Compound; Symmetry; Case; Method; Remark; Result; experiment
Pb6HgSe3Te4; R3m; -; PBEsol; -; atomic volume 39.9 Å³/atom; -
2H-GaP; -; +3.6% biaxial strain in the (10-10) plane, other dimensions held; SCAN0; -; calculated lowest direct bandgap 2.805 eV; GaP (P63mc): band gap 2.19 eV (nanostructure, film, 10 K, photoluminescence excitation)
W3Mo2V; P4/mmm; -; PBEsol; -; "near-Fermi-level density of states (DOS, window half-width ≈ 0.2 eV) 0.484 states/eV per atom; G_Hill 130.0 GPa; Young's modulus (Voigt–Reuss–Hill average) 339.3 GPa; C11 505.3 GPa; C12 179.6 GPa; C13 181.8 GPa"; -
KScSSe; P3m1; -; r2SCAN; -; enthalpy of formation -1.86 eV/atom; -
AgBa2RbBr6; R3; -; PBEsol; -; "G_Hill 4.15 GPa; Young's modulus (Voigt–Reuss–Hill average) 11.65 GPa; C11 28.22 GPa; C12 20.43 GPa; C13 16.60 GPa"; -
SnScTe; P4/nmm; at 2 GPa; LDA; -; lowest zone-center optical phonon frequency (negative if imaginary) 44.53 cm^-1; -
In3AgAs2S2; P-4m2; at 4.5 GPa; optPBE-vdW; without LO-TO splitting; highest Γ-point phonon frequency 292 cm^-1; -
Pt3Cs2Se4; Fmmm; -; PBEsol; -; Debye temperature (elastic) 115.8 K; -
GaIn; P-6m2; -; PBEsol+D3(BJ)+SOC; -; "near-Fermi-level density of states (DOS, window half-width ≈ 0.2 eV) 0.449 states/eV per atom; ⟨vF⟩ 13.51 10⁵ m/s"; -
PbTl2HgCl4; C2/m; -1% biaxial strain in the (100) plane; r2SCAN0; -; calculated lowest direct bandgap 4.083 eV; -
Al2Ga3AsSb4; R3m; -; LDA; -; atomic volume 26.9 Å³/atom; -
CsRbGeCl4; I4mm; -; r2SCAN; -; electron band mass 0.27 mₑ; -
Al2InMn; I4/mmm; -; r2SCAN; -; calculated bandgap 0.00 eV; -
In6As5N; P31m; -; r2SCAN; -; lowest zone-center optical phonon frequency (negative if imaginary) 46.23 cm^-1; -
ReB2; R-3m; -1.6% biaxial strain in the (10-10) plane; r2SCAN; -; lowest zone-center optical phonon frequency (negative if imaginary) 87.80 cm^-1; -
LiLa2CuO2Te2; P-4m2; -; DD-PBE0; -; calculated bandgap 2.67 eV; -
Na2GeCl4; Cmmm; -; PET-OMat-S (machine-learned potential); -; atomic volume 26.5 Å³/atom; -
TiO2; P21/c; on the lattice of HfO2; HSE06; doubtful: a control may not isolate what it is meant to, or may not be quite as described; calculated lowest direct bandgap 4.236 eV; unstrained TiO2 (anatase, I41/amd): smallest direct gap 3.98 eV (experiment quoted from earlier work)
ScCsGeBr6; P312; +4.5% shear strain between [11-20] and [0001]; PBEsol; without LO-TO splitting; highest Γ-point phonon frequency 254 cm^-1; -
Ir2Ru; Immm; -; HSE06; -; calculated bandgap 0.00 eV; -
TeO2; C2/c; -; AFQMC; -; E_coh 3.614 eV/atom; TeO2 (P41212): cohesive energy 241.8 kcal/mol, or 3.495 eV per atom
TiSi4C5; P3m1; -; r2SCAN; -; atomic volume 10.9 Å³/atom; -
Al3Hg3S3I2Br; P31m; -; HSE06; -; calculated bandgap 1.82 eV; -
Ga2PdPt3Y2; P3m1; -; TPSS; -; near-Fermi-level density of states (DOS, window half-width ≈ 0.2 eV) 0.499 states/eV per atom; -
zinc-blende ZnS; F-43m; +1.5% shear strain between [110] and [001]; LDA; -; calculated bandgap 1.86 eV; unstrained ZnS (zincblende, F-43m): band gap 3.68 eV (300 K)
Na3EuBi2S6; C2/m; -; PBEsol; -; magnetic moment 0.50 μB/atom; -
PtSnTiSe6; P3m1; +2.4% biaxial strain in the (0001) plane; r2SCAN+D3(BJ); -; out-of-plane strain ε⊥ for the (0001) orientation -2.778 %; -
GaIr2Ti; Fm-3m; on the lattice of MnIr2Ga; HSE12; -; calculated bandgap 0.00 eV; -
AgC4N3; Ima2; -; rVV10; -; enthalpy of formation 0.39 eV/atom; -
TlKGeCl5Br; Imm2; on the lattice of RbTlGeCl5Br; r2SCAN; -; "⟨dNN⟩ 2.599 Å; average of the 12 shortest interatomic distances from the K site 3.542 Å"; -
Cd2Hg2S3Se; P3m1; -; optB88-vdW; doubtful: it includes the strain energy of another functional's geometry; enthalpy of formation -0.50 eV/atom; -
Zn2CdS3; I-4m2; -1.5% biaxial strain in the (001) plane; DSH; -; calculated bandgap 3.22 eV; -